BaMg4Sn2Si (P4/mmm), on the lattice of BaMg4Ge2Si
functional: PBEsol
remark: without LO-TO splitting
top optical phonon: 316 cm⁻¹

YSrO4 (Cm)
functional: HSE06
volume: 15 Å³ per atom

BeHgZn2Te4 (P-4m2)
functional: HSE06
energy of formation: -0.5 eV per atom

AgCo3Ru2 (P4/mmm)
functional: LDA
remark: doubtful
density of states within about 0.2 eV of the Fermi level: 1.196 states/eV per atom

ordered SrS0.25Se0.75 (P4/mmm)
functional: r2SCAN+D3(BJ)
static permittivity: 10

TeO2 (Pmc21)
functional: HSE06+D3(BJ)
volume: 15 Å³ per atom
measured: TeO2 (P41212): volume 14.66 Å³/atom (diffraction)

Ca3NSb (P63/mmc)
functional: PET-MAD-S 1.6 (machine-learned potential)
bulk modulus: 43 GPa

SnSi3 (P2/m), on the lattice of GeSi3
functional: LDA
computed band gap: 0.0 eV

AlYO3 (Pnma), -2.4% biaxial strain in the (001) plane
functional: HSE06+BSE
refractive index at 589 nm with excitons: 2.039
measured: unstrained AlYO3 (Pnma): refractive index 1.938 (at 589 nm)

MoMnFeAl (P4mm)
functional: PBEsol+DMFT
computed band gap: 0.0 eV

RbLi2PSeS3 (Cm)
functional: r2SCAN+D4
hole mass (harmonic mean over directions): 1.761 m_e
highest zone-centre vibration of the computed cell: 542.9 cm⁻¹
energy of mixing from Li2RbPS4 and Li2RbPSe4 in the I-42m structure: 2.286 meV/atom

Ag4KCsRb2Te4 (C2/m)
functional: HSE06
volume: 36 Å³ per atom

CuAl2-type NiTa2 (I4/mcm), -1.5% biaxial strain in the (001) plane
functional: r2SCAN+SOC
computed band gap: 0.0 eV
measured: unstrained NiTa2 (C16, I4/mcm): band gap 0 eV (a metal, no gap)

BiCr2AgF8 (I422)
functional: PBEsol
largest spin moment on one atom: 3.169 μB

TiWC2 (P-6)
functional: PET-OMat-S (machine-learned potential)
energy of formation: -0.1 eV per atom

ZnAu2Ni (I-4m2)
functional: r2SCAN
resistivity at 300 K: 6 μΩ cm

ordered Si2.5Ge0.5P4 (R-3m)
functional: MACE-MPA-0 (machine-learned potential)
energy of formation: 0.0 eV per atom

Au3Ta (P63/mmc)
functional: LAK
computed band gap: 0.0 eV

MgCaSe2 (P4/mmm)
functional: r2SCAN
hole mass (harmonic mean over directions): 0.383 m_e

GaInZnSe4 (I-4)
functional: WC
volume: 25 Å³ per atom

Cu4Si (I-42m)
functional: r2SCAN
density: 7.148 g/cm³
mean distance to the nearest neighbour: 2.282 Å
lattice constant a: 4.976 Å
lattice constant c: 5.298 Å
mean distance from the Cu site to its 2 nearest neighbours: 2.294 Å
measured: Cu4Si (phase not stated): density 7.53 g/cm³

MgSiN2 (P3m1)
functional: rMS-RPBEl
computed smallest direct gap: 1.753 eV
measured: MgSiN2 (Pna21): smallest direct gap 6.35 eV (film, optical transmittance)

PbCo2La2Si (P4mm), on the lattice of La2Co2GeSi
functional: MACE-MPA-0 (machine-learned potential)
remark: without LO-TO splitting
top optical phonon: 340 cm⁻¹

Y3MgSi2 (P4/mmm)
functional: HSE06
computed band gap: 0.0 eV